## Hg3GaN (Pm-3m)
LDA results
atomic volume: 20 Å3/atom

## WNbSe2Te2 (P3m1)
rev-vdW-DF2 results
atomic volume: 24 Å3/atom

## niobium tetratelluride (P4/mcc)
PBE results
atomic volume: 30 Å3/atom
experiment: volume = 28.88 Å³/atom (diffraction)

## K2PtBr6 (Fm-3m), at 2 GPa
LDA results
atomic volume: 26 Å3/atom